LiNbO3-type ZnSnO3 (R3c) by r²SCAN+rVV10 => ΔE_f -1.8 eV per atom
Nb2IrZn3 (#194) by r2SCAN meta-GGA => mass per unit volume 10.64 g/cm3, atomization energy per atom 4.37 eV per atom, total density of states (TDOS) at E_F 0.51 per eV per atom
FeO (#119) by r²SCAN+rVV10 => largest local moment 3.13 Bohr magnetons, energy by which FM order is favored over the best competing order -50.2 meV per magnetic atom; vs measured: FeO (Fm-3m): ordered moment = 4.03 μB (for Fe, for the composition Fe₀.₉₉O, at 8 K, by neutron diffraction, on a powder)
CsSrBr3 (#140) by r²SCAN+rVV10 => ΔE_f -2.3 eV per atom
Na6Si2O7 (#148) by DFT (PBEsol) => magnetic moment per atom 0.0 Bohr magnetons per atom
BaSrEr2Se4S (#63) by DFT (PBE) => atomic volume 29 A^3/atom
HgNO3 (#2) by r²SCAN+rVV10 => ΔE_f -0.3 eV per atom
Al3AsP2 (#131) by HSE06 hybrid DFT => calculated energy band gap 1.7 eV
MnTaO3F (#12) by r²SCAN+U => mass per unit volume 6.85 g/cm3, decomposition energy (negative if stable) 19 meV per atom
Mg(IO3)2 (#147) by HSE06+D3 => atomic volume 13 A^3/atom
Fe2IrSi (#216) by r2SCAN meta-GGA => mass per unit volume 11.31 g/cm3, decomposition energy (negative if stable) 7 meV per atom, atomization energy per atom 5.65 eV per atom, total density of states (TDOS) at E_F 0.41 per eV per atom
Rb7Fe2F11 (#65) by r²SCAN+U => atomic volume 19 A^3/atom
Ra2NiTeO6 (#225) by r2SCAN meta-GGA => atomic volume 14 A^3/atom
CeCuNSe (P4/nmm) by r²SCAN+rVV10 => mass per unit volume 7.32 g/cm3, decomposition energy (negative if stable) -7 meV per atom, atomization energy per atom 5.30 eV per atom
Cs2RbCrO4 (#4), species: O2, start: crystal by r2SCAN meta-GGA => first-stage gravimetric O2 release capacity 1.4 %
Ni2Mn3F10 (#12) by r²SCAN+U => atomic volume 12 A^3/atom
LaRh2Sn (#63) by DFT (PBE) => mass per unit volume 9.17 g/cm3, decomposition energy (negative if stable) 104 meV per atom, atomization energy per atom 5.32 eV per atom, total density of states (TDOS) at E_F 0.61 per eV per atom
NaNbO2 (#194) by DFT (PBEsol) => atomic volume 11 A^3/atom; vs measured: volume = 11.01 Å³/atom (diffraction)
Lu2O2(CN2) (#164) by r2SCAN meta-GGA => magnetic moment per atom 0.0 Bohr magnetons per atom
SrCa5P4 (P-3m1) by LAK => mass per unit volume 2.46 g/cm3
SOCl2 (#2) by rev-vdW-DF2 => calculated energy band gap 3.2 eV
Ca7Bi2S10 (R-3m) by r²SCAN+rVV10 => mass per unit volume 3.75 g/cm3, decomposition energy (negative if stable) 14 meV per atom, atomization energy per atom 4.64 eV per atom
BaLaNiTcO6 (#1) by r²SCAN+U => magnetic moment per atom 0.0 Bohr magnetons per atom
NaCl3 (#63) by r2SCAN meta-GGA => mass per unit volume 2.03 g/cm3, decomposition energy (negative if stable) 28 meV per atom, atomization energy per atom 2.32 eV per atom